{"formula": "In2S3", "sg": "R-3", "xc": "DFT (PBE)", "remark": "without LO-TO splitting", "highest Γ-point phonon frequency [cm-1]": 306, "experiment": "In2S3 (tetragonal defect spinel, I41/amd): highest zone-centre phonon = 367 cm⁻¹ (Raman scattering)"}
{"formula": "BPS4", "sg": "I222, orthorhombic", "case": "+2.4% biaxial strain parallel to (001)", "xc": "CHGNet 0.3.0+D3(BJ) (machine-learned potential)", "remark": "doubtful: it relaxed to a cell whose proportions differ from the given one's by over 8%; without LO-TO splitting", "highest Γ-point phonon frequency [cm-1]": 430}
{"formula": "intermetallic W3Cu2Al4", "sg": "C222, orthorhombic", "xc": "MACE-MPA-0 (machine-learned potential)", "remark": "without LO-TO splitting", "highest Γ-point phonon frequency [cm-1]": 353}
{"formula": "hcp Co", "sg": "P6_3/mmc, hexagonal", "case": "-1.2% biaxial strain parallel to (0001)", "xc": "DFT (PBEsol)", "remark": "without LO-TO splitting", "highest Γ-point phonon frequency [cm-1]": 267}
{"formula": "barium beryllium oxide (BaBe3O4)", "sg": "P-62c, hexagonal", "xc": "MACE-MPA-0 (machine-learned potential)", "remark": "without LO-TO splitting", "highest Γ-point phonon frequency [cm-1]": 875}
{"formula": "In2AlB3N6", "sg": "P-6, hexagonal", "xc": "PET-OMAD-S+D3(BJ) (machine-learned potential)", "remark": "without LO-TO splitting", "highest Γ-point phonon frequency [cm-1]": 1361}
{"formula": "B2 CoFe", "sg": "Pm-3m, cubic", "case": "pressure: 1.5 GPa", "xc": "SevenNet-0 (machine-learned potential)", "remark": "without LO-TO splitting", "highest Γ-point phonon frequency [cm-1]": 236}
{"formula": "1T-HfS2", "sg": "P-3m1", "case": "+3% biaxial strain in the (0001) plane, other dimensions held", "xc": "PBE+D3(BJ)", "remark": "without LO-TO splitting", "highest Γ-point phonon frequency [cm-1]": 315, "experiment": "unstrained HfS2 (P-3m1): highest zone-centre phonon = 336 cm⁻¹ (single crystal, Raman scattering)"}
{"formula": "rhombohedral BaTiO3", "sg": "R3m, rhombohedral", "case": "+2.4% (0001) biaxial strain, out-of-plane dimension fixed", "xc": "DFT (PBE)", "remark": "without LO-TO splitting", "highest Γ-point phonon frequency [cm-1]": 538, "experiment": "unstrained BaTiO3 (R3m): highest zone-centre phonon = 522 cm⁻¹ (single crystal, Raman scattering)"}
{"formula": "intermetallic Ti2Ag", "sg": "I4/mmm, tetragonal", "case": "uniaxially strained by -1.5% along [110]", "xc": "EAM (force field)", "remark": "without LO-TO splitting", "highest Γ-point phonon frequency [cm-1]": 242}
{"formula": "1T-PtSe2", "case": "uniaxially strained by -2.4% along [1-100]", "xc": "PBE+D3(BJ)", "remark": "without LO-TO splitting", "highest Γ-point phonon frequency [cm-1]": 220}
{"formula": "BaCd2P2", "sg": "P-3m1", "case": "+0.8% biaxial strain in the (0001) plane", "xc": "DFT (PBE)", "remark": "without LO-TO splitting", "highest Γ-point phonon frequency [cm-1]": 243, "experiment": "unstrained BaCd2P2 (P-3m1): highest zone-centre phonon = 262 cm⁻¹ (powder, Raman)"}
{"formula": "intermetallic TaMoCo4Ni2", "sg": "Amm2, orthorhombic", "xc": "EAM (force field)", "remark": "without LO-TO splitting", "highest Γ-point phonon frequency [cm-1]": 301}
{"formula": "ScSbSe2Te", "case": "sheet", "xc": "WC", "remark": "without LO-TO splitting", "highest Γ-point phonon frequency [cm-1]": 260}
{"formula": "2H-CuInO2", "sg": "P6_3/mmc, hexagonal", "case": "-2.4% biaxial strain parallel to (0001)", "xc": "DFT (PBEsol)", "remark": "without LO-TO splitting", "highest Γ-point phonon frequency [cm-1]": 719, "experiment": "unstrained CuInO2 (3-layer polytype, R-3m): highest zone-centre phonon = 678 cm⁻¹ (powder, Raman)"}
{"formula": "Ca6AuMg", "sg": "C2/m", "xc": "PET-OMAD-S (machine-learned potential)", "remark": "without LO-TO splitting", "highest Γ-point phonon frequency [cm-1]": 227}
{"formula": "1T-SnSe2", "sg": "P-3m1", "xc": "r2SCAN+rVV10", "remark": "without LO-TO splitting", "highest Γ-point phonon frequency [cm-1]": 251}
{"formula": "rock-salt MgS", "sg": "Fm-3m, cubic", "xc": "AM05", "remark": "without LO-TO splitting", "highest Γ-point phonon frequency [cm-1]": 241, "experiment": "highest zone-centre phonon = 240 cm⁻¹ (infrared spectroscopy)"}
{"formula": "mercury telluride (HgTe)", "sg": "F-43m, cubic", "case": "uniaxially strained by +2.4% along [001]", "xc": "MACE-MPA-0+D3(BJ) (machine-learned potential)", "remark": "without LO-TO splitting", "highest Γ-point phonon frequency [cm-1]": 107, "experiment": "HgTe (zinc blende, F-43m): highest zone-centre phonon = 116 cm⁻¹ (film, 1.5 K, resonant Raman scattering)"}
{"formula": "barium zirconium titanium oxide (Ba2ZrTiO6)", "sg": "P4mm, tetragonal", "case": "-2% biaxial strain parallel to (110)", "xc": "PET-OMAD-S (machine-learned potential)", "remark": "without LO-TO splitting", "highest Γ-point phonon frequency [cm-1]": 768}
{"formula": "intermetallic Na2MgSn", "sg": "P6_3/mmc, hexagonal", "case": "-1.5% biaxial strain parallel to (0001)", "xc": "PET-OMat-S (machine-learned potential)", "remark": "without LO-TO splitting", "highest Γ-point phonon frequency [cm-1]": 242}
{"formula": "intermetallic RuNiAl2", "sg": "P4/mmm, tetragonal", "case": "+2% biaxial strain parallel to (001)", "xc": "PET-OMat-S (machine-learned potential)", "remark": "without LO-TO splitting", "highest Γ-point phonon frequency [cm-1]": 396}
{"formula": "β-Sn3N4", "sg": "P6_3/m, hexagonal", "case": "+1% biaxial strain parallel to (0001)", "xc": "DFT (PBEsol)", "remark": "without LO-TO splitting", "highest Γ-point phonon frequency [cm-1]": 744}
{"formula": "potassium lithium tantalum oxide (KLiTa2O6)", "sg": "Pmm2, orthorhombic", "xc": "SevenNet-0+D3(BJ) (machine-learned potential)", "remark": "without LO-TO splitting", "highest Γ-point phonon frequency [cm-1]": 832}